[WC] La2GaAl2Ge (space group P-6m2), -0.5% biaxial strain in the (0001) plane: volume = 23.3 Å3/atom
[PET-MAD-S 1.6 (machine-learned potential)] ordered ZnSe0.25S0.75 (space group P-43m): volume = 20.4 Å3/atom
[MACE-MPA-0 (machine-learned potential)] SrNiAuZn (space group R3m): volume = 22.4 Å3/atom
[AM05] C54 titanium disilicide (space group Fddd), +2.4% uniaxial strain along [100]: volume = 14.0 Å3/atom; vs measured: unstrained TiSi2 (Fddd): volume = 14.14 Å³/atom (diffraction)
[vdW-DF-cx] wurtzite-derived zinc silicon nitride: volume = 10.4 Å3/atom
[SevenNet-l3i5 (machine-learned potential)] La6CoO12 (space group R-3): volume = 16.0 Å3/atom
[r²SCAN] CMo2 (space group P-3m1): volume = 12.5 Å3/atom
[MACE-MPA-0 (machine-learned potential)] CsAuSe (space group Cmcm): volume = 38.8 Å3/atom; vs measured: volume = 35.34 Å³/atom (diffraction)
[AM05] BaAuPb3 (space group I4mm): volume = 31.6 Å3/atom
[PBEsol] TaMo5 (space group Cmmm), +2% biaxial strain in the (001) plane: volume = 16.0 Å3/atom
[PBEsol] AlBP2 (space group P3m1): volume = 15.8 Å3/atom
[PBEsol] Mg2CdZn3Se6 (space group P3m1): volume = 24.5 Å3/atom
[r²SCAN+rVV10] TiSnPtSe6 (space group P312), at 1.5 GPa: volume = 23.1 Å3/atom
[r²SCAN] La6MoO12 (space group R-3), at 8 GPa: volume = 15.2 Å3/atom
[r²SCAN+rVV10] Mg2Co3Ga (space group R-3m), +1% biaxial strain in the (0001) plane: volume = 14.0 Å3/atom
[PET-MAD-S 1.6 (machine-learned potential)] PbSnSTe (space group P21/m): volume = 30.6 Å3/atom